Calculated properties

Q: What does r2SCAN+rVV10 give for orthorhombic HgCdSSe in Pmm2, #25?
A: The V/N is 27.1 Å³/atom.

Task: estimate the SOGGA11 result for rhombohedral In3Ga2N4As in R3m, #160.
Answer: V/N 16.1 Å³/atom

Task: estimate the DFT (r2SCAN) result for LaHf2Ga2 in I4/mmm.
Answer: V/N 23.3 Å³/atom

Q: What does rVV10 give for orthorhombic RuGe in Pnma, #62?
A: The V/N is 15.5 Å³/atom.

Q: What does PET-OMat-S+D3(BJ) (machine-learned potential) give for tetragonal InGa2AlAs4 in I-4, #82?
A: The V/N is 24.2 Å³/atom.

Task: estimate the DFT (r2SCAN) result for LiAlTe2 in I-42d.
Answer: V/N 30.2 Å³/atom

Task: estimate the SevenNet-l3i5 (machine-learned potential) result for monoclinic Ru2RhCo in P2/m, #10.
Answer: V/N 13.3 Å³/atom

Task: estimate the rSCAN result for D022 TaPt3 in I4/mmm.
Answer: V/N 15.6 Å³/atom
Experiment gives TaPt3 (Pmmn) a volume of 15.39 Å³/atom (diffraction).

Q: What does PET-OMAD-S (machine-learned potential) give for orthorhombic La2GeSi in Amm2, #38?
A: The V/N is 25.7 Å³/atom.

Task: estimate the PET-OMAD-S+D3(BJ) (machine-learned potential) result for triclinic In2Se5S in P1, #1.
Answer: V/N 25.0 Å³/atom

Q: What does TM give for L12 Fe3Pt in Pm-3m (-2.4% biaxial strain in the (110) plane)?
A: The V/N is 12.5 Å³/atom.
Experimentally, unstrained Fe3Pt (Pm-3m) has a volume of 12.97 Å³/atom (diffraction).

Task: estimate the SevenNet-l3i5 (machine-learned potential) result for Y2InC in R-3m.
Answer: V/N 22.5 Å³/atom

Task: estimate the DFT-LDA result for β-Ta2H in C222.
Answer: V/N 12.4 Å³/atom

Task: estimate the DFT (r2SCAN) result for In2Ga2N3As in Pmm2 (+3.6% biaxial strain in the (010) plane).
Answer: V/N 16.6 Å³/atom

Task: estimate the optB88-vdW result for tetragonal LiMg2NTe in P4/mmm, #123.
Answer: V/N 16.4 Å³/atom

Q: What does PET-OMat-S (machine-learned potential) give for Ba2RuTaO6 in Fm-3m?
A: The V/N is 13.7 Å³/atom.

Task: estimate the DFT (PBEsol) result for rhombohedral CdIn2SnO6 in R3, #146 (+1.5% uniaxial strain along [1-100]).
Answer: V/N 12.9 Å³/atom

Task: estimate the DFT-LDA result for trigonal Cd6Zn2SSe7 in P3m1, #156 (+4.5% biaxial strain in the (0001) plane).
Answer: V/N 26.8 Å³/atom

Task: estimate the DFT (r2SCAN) result for rhombohedral Zn2AlBiO6 in R3, #146.
Answer: V/N 10.8 Å³/atom

Q: What does DFT (PBEsol) give for orthorhombic PbZn3S2Se2 in Cmm2, #35?
A: The V/N is 23.1 Å³/atom.

Task: estimate the GFN1-xTB (tight binding) result for hexagonal SiGe in P-6m2, #187.
Answer: V/N 23.0 Å³/atom

Q: What does hybrid DFT (HSE06) give for InAl3P2Sb2 in P-4m2?
A: The V/N is 26.0 Å³/atom.

Q: What does PET-MAD-S 1.6+D3(BJ) (machine-learned potential) give for tetragonal Li2YLuS4 in I-4m2, #119?
A: The V/N is 19.6 Å³/atom.

Q: What does DFT (PBEsol) give for orthorhombic ZrSi2C3 in Imm2, #44 (-1.5% uniaxial strain along [010])?
A: The V/N is 12.0 Å³/atom.